SSb<sub>2</sub>SeTe (No. 160); PBE+D3(BJ); second-order elastic constant C<sub>44</sub> 27.54 GPa; Poisson's ratio (Hill) 0.241
hcp Co (P63/mmc); MACE-MPA-0 (machine-learned potential); second-order elastic constant C<sub>44</sub> 78.39 GPa; Poisson's ratio (Hill) 0.300; isotropic aggregate V<sub>P</sub> 6.006 km s⁻¹; shear sound speed (polycrystalline) 3.210 km s⁻¹; θ<sub>D</sub> from elastic constants 481.9 K; vs experiment: C44 75.5 GPa (hcp, single crystal), Poisson's ratio 0.32 (single crystal, Voigt-Reuss average of measured single-crystal constants), longitudinal speed of sound 5730 m/s (hcp, 293 K), transverse speed of sound 3000 m/s, Debye temperature 380 K (resistivity)
CoPtNi (P3m1); EAM (force field); second-order elastic constant C<sub>44</sub> 53.82 GPa; Poisson's ratio (Hill) 0.360; isotropic aggregate V<sub>P</sub> 4.317 km s⁻¹; shear sound speed (polycrystalline) 2.019 km s⁻¹; θ<sub>D</sub> from elastic constants 293.9 K
BaCs<sub>2</sub>S<sub>4</sub>Zr (No. 164); PET-OMat-S (machine-learned potential); second-order elastic constant C<sub>44</sub> 12.16 GPa
O<sub>3</sub>SnZn (No. 155); MACE-MPA-0 (machine-learned potential); second-order elastic constant C<sub>44</sub> 46.33 GPa; Poisson's ratio (Hill) 0.357; isotropic aggregate V<sub>P</sub> 5.860 km s⁻¹; shear sound speed (polycrystalline) 2.767 km s⁻¹; θ<sub>D</sub> from elastic constants 406.6 K
L12 Pt3Fe (Pm-3m); DFT-PBE (remark: not the ground state); second-order elastic constant C<sub>44</sub> 98.59 GPa; highest spin magnetic moment among all atomic sites 3.246 μB; shear sound speed (polycrystalline) 2.124 km s⁻¹; θ<sub>D</sub> from elastic constants 288.4 K; vs experiment: ordered moment 3.3 μB (Cu3Au type, for Fe, atomically ordered, neutron diffraction)
Co<sub>3</sub>GeRuSi<sub>3</sub> (No. 146); SevenNet-l3i5 (machine-learned potential); second-order elastic constant C<sub>44</sub> 70.44 GPa
TiTaCo6 (P4/mmm); EAM (force field); second-order elastic constant C<sub>44</sub> 99.14 GPa; Poisson's ratio (Hill) 0.336; isotropic aggregate V<sub>P</sub> 5.335 km s⁻¹; shear sound speed (polycrystalline) 2.649 km s⁻¹; θ<sub>D</sub> from elastic constants 381.5 K
ordered Mg<sub>0.2</sub>Zn<sub>0.8</sub>O (No. 166); DFT-PBE; second-order elastic constant C<sub>44</sub> 57.01 GPa; Poisson's ratio (Hill) 0.318; isotropic aggregate V<sub>P</sub> 6.478 km s⁻¹; shear sound speed (polycrystalline) 3.348 km s⁻¹; θ<sub>D</sub> from elastic constants 516.5 K
rock-salt HfN (Fm-3m); DFT-r2SCAN; second-order elastic constant C<sub>44</sub> 126.8 GPa; Poisson's ratio (Hill) 0.258; isotropic aggregate V<sub>P</sub> 6.093 km s⁻¹; shear sound speed (polycrystalline) 3.479 km s⁻¹; θ<sub>D</sub> from elastic constants 510.4 K; vs experiment: C44 150 GPa (rock salt), Poisson's ratio 0.28 (sound velocity), Debye temperature 421 K (calorimetric)
HfN<sub>4</sub>Nb<sub>3</sub> (No. 187); PET-OMAD-S (machine-learned potential); second-order elastic constant C<sub>44</sub> 153.4 GPa
Au (No. 225); DFT-r2SCAN; second-order elastic constant C<sub>44</sub> 26.19 GPa; Poisson's ratio (Hill) 0.443; isotropic aggregate V<sub>P</sub> 3.106 km s⁻¹; shear sound speed (polycrystalline) 0.995 km s⁻¹; θ<sub>D</sub> from elastic constants 129.8 K; vs experiment: C44 42.4 GPa (cubic, 298 K), Poisson's ratio 0.42 (fcc, as drawn), longitudinal speed of sound 3210 m/s, or 3.21 km/s (polycrystal), transverse speed of sound 1200 m/s (293 K, hard drawn), Debye temperature 170 K (approximate)